Crystal; Symmetry; System; Functional; Remark; Highest Γ-point phonon frequency [cm^-1]; observed
BaLa2O4; #227; -; MACE-MPA-0 (machine-learned potential); without LO-TO splitting; 458; -
In2GaB2N5; R3m; -; PET-OMat-S (machine-learned potential); without LO-TO splitting; 1196; -
Cu4NiAl5; #123; -; PET-OMat-S (machine-learned potential); without LO-TO splitting; 335; -
V4Al3; I4/mmm; -; PET-OMAD-S (machine-learned potential); without LO-TO splitting; 363; -
WMoS3Se; -; 2D sheet, uniaxially strained in-plane by +2%, normal to a shortest lattice vector, remaining dimensions unchanged; r²SCAN; without LO-TO splitting; 438; -
UCuGa; #194; -; SevenNet-0 (machine-learned potential); without LO-TO splitting; 183; -
Ni2AuIn2; #156; -; GGA-PBEsol; without LO-TO splitting; 236; -
C2H6O6; #14; at a pressure of 1.5 GPa; PET-MAD-S 1.6+D3(BJ) (machine-learned potential); without LO-TO splitting; 3145; C2H6O6 (P21/c) at ambient pressure: highest zone-centre phonon = 3498 cm⁻¹ (295 K, polarized infrared reflectance)
Ag3In2Sn3; #166; -; HSE; "doubtful: it relaxed to a cell whose proportions differ from the given one's by over 8%; without LO-TO splitting"; 178; -
TiZnIn; #194; -; LDA; without LO-TO splitting; 234; -
ZrB12; Fm-3m; +1.2% biaxial strain in the (111) plane; GGA-PBEsol; without LO-TO splitting; 1080; unstrained ZrB12 (Fm-3m): highest zone-centre phonon = 1090 cm⁻¹ (single crystal, polarised Raman scattering)
MnGe4Te5; #79; -; GGA-PBEsol; "not the ground state; without LO-TO splitting"; 144; -